compound, symmetry, system, theory, remark, cell volume per atom [Å3/atom], measured
WNb2, P-3m1, -, r2SCAN, -, 17.1, -
L12 Ni₃Fe, -, -, PBEsol, -, 10.6, volume 11.14 Å³/atom (diffraction)
ordered Sc₀.₅Al₀.₅N, R3̄m, -, AM05, -, 9.8, -
MgSnO₂, Cm, -, SevenNet-l3i5 (machine-learned potential), -, 16.1, -
CoCuTe₄, P2₁/c, +3% biaxial strain in the (001) plane, PW91, -, 23.8, -
HfSn₃O₈, Immm, -, PET-OMat-S (machine-learned potential), -, 12.7, -
ScNbGa₂Sb₂, Amm2, +1.6% biaxial strain in the (001) plane, PBEsol, -, 19.8, -
Be, P4₂/mnm, -, PET-OMat-S (machine-learned potential), -, 8.0, Be (P63/mmc): volume 8.11 Å³/atom (diffraction)
Li₂Y, Fd3̄m, -, r2SCAN, -, 24.4, -
Fe₂CoPd₅, P4/mmm, +1.5% biaxial strain in the (100) plane, PBEsol, -, 13.7, -
tetragonal ZrO₂, -, -2.4% uniaxial strain along [001], RPBE, -, 11.7, unstrained ZrO2 (P42/nmc): volume 11.13 Å³/atom (diffraction)
Cu2Mn2AsSb, P21/m, -3% uniaxial strain along [100], PBE, -, 16.0, -
MnTe, P6₃/mmc, -1% biaxial strain in the (0001) plane, PBEsol, -, 20.9, unstrained MnTe (Fm-3m): volume 26.73 Å³/atom (diffraction)
ReMoO₆, P4/mmm, -, PBEsol, -, 13.4, -
Sn₂BiNbO₆, Pmm2, -, MACE-MPA-0 (machine-learned potential), -, 17.6, -
BaSrHfTiO₆, F4̄3m, +3.6% biaxial strain in the (110) plane, PBE, -, 14.2, -
CuInW₂O₈, P2, -1% uniaxial strain along [001], PBEsol, -, 11.5, unstrained CuInW2O8 (C2/c): volume 11.68 Å³/atom (diffraction)
NaZnHF₂, Pmmm, at 5 GPa, MACE-MPA-0 (machine-learned potential), -, 10.8, -
GaAlN2, P4/mmm, -3% uniaxial strain along [001], PET-OMAD-S (machine-learned potential), -, 8.8, -
Fe₂CoNi, P4/mmm, -, MEAM (force field), -, 11.6, -
InGa₂AlP₄, P4̄m2, +4.5% uniaxial strain along [001], PET-OMat-S (machine-learned potential), -, 22.6, -
ZrTaSnSe₆, P3m1, +1% uniaxial strain along [11-20], r²SCAN+D3(BJ), -, 24.7, -
stumpflite (PtSb), -, -, SevenNet-0 (machine-learned potential), -, 21.3, volume 20.10 Å³/atom (diffraction)
ScAlO₃, R3, R3 order with 71% unlike pairs, PBEsol, -, 10.0, ScAlO3 (Pnma): volume 9.30 Å³/atom (diffraction)
AlGa3B4N4P4, P-6m2, +2% biaxial strain in the (0001) plane, PBE+D3(BJ), -, 15.2, -
Co₉Pd, Amm2, -, PET-OMat-S (machine-learned potential), -, 11.3, -
Al₃P₂As, Imm2, +2% uniaxial strain along [001], GFN1-xTB (tight binding), -, 21.6, -
MgTe, P6₃/mmc, at 4 GPa, LDA, -, 28.1, MgTe (P63mc) at ambient pressure: volume 32.42 Å³/atom (diffraction)
CoCu, P-6m2, +2.25% biaxial strain in the (10-10) plane, MEAM (force field), -, 11.9, -
PdSe2, Pa-3, -, PET-OMat-S (machine-learned potential), -, 20.6, PdSe2 (Pbca): volume 21.20 Å³/atom (diffraction)
WMo3S3Se5, P3m1, -, GFN1-xTB (tight binding), doubtful: it relaxed to a cell whose proportions differ from the given one's by over 8%, 18.8, -
Si₂GeO₆, C222, at 7.5 GPa, PBEsol+D3(BJ), -, 13.4, -